{"compound": "LiCaSeCl", "space_group": "No. 160", "method": "HSE06", "remark": "doubtful: it includes the strain energy of another functional's geometry", "formation energy per atom [eV/atom]": -1.83}
{"compound": "InAl3Sb3As", "space_group": "No. 156", "method": "PET-OMat-S (machine-learned potential)", "wavenumber of the lowest-lying optical phonon at the Brillouin zone centre (negative if imaginary) [cm^-1]": 34.16}
{"compound": "RuNiZn2", "space_group": "No. 123", "method": "PBEsol", "bulk modulus B_0 [GPa]": 191}
{"compound": "rock salt HfC", "system": "(111)-plane biaxial strain: +2%", "method": "HSE06", "wavenumber of the lowest-lying optical phonon at the Brillouin zone centre (negative if imaginary) [cm^-1]": 374.6}
{"compound": "AgP2", "space_group": "No. 14", "system": "(100)-plane biaxial strain: -1%", "method": "PBEsol", "volume per atom [Å³ per atom]": 18.0, "measured": "unstrained AgP2 (P21/c): volume 18.76 Å³/atom (diffraction)"}
{"compound": "PdCuZnAl", "space_group": "No. 216", "method": "PET-OMat-S (machine-learned potential)", "G_H [GPa]": 34.46, "VRH-averaged elastic modulus E [GPa]": 95.09, "C11 [GPa]": 144.4, "C12 [GPa]": 125.6, "C44 [GPa]": 75.59, "Poisson's ratio from the Hill-averaged bulk and shear moduli": 0.380}
{"compound": "TaRh5", "space_group": "Cmmm", "method": "PBEsol+DMFT", "calculated E_gap [eV]": 0.00}
{"compound": "Li3NbV2Co3Al3", "space_group": "No. 44", "method": "r2SCAN", "volume per atom [Å³ per atom]": 12.2}